Re2O5(SO4)2 (Pbcm): calculated and measured properties

Volume: expt.: 12.70 Å³/atom (153 K, diffraction) | calculated: r²SCAN+rVV10 12.53 Å³/atom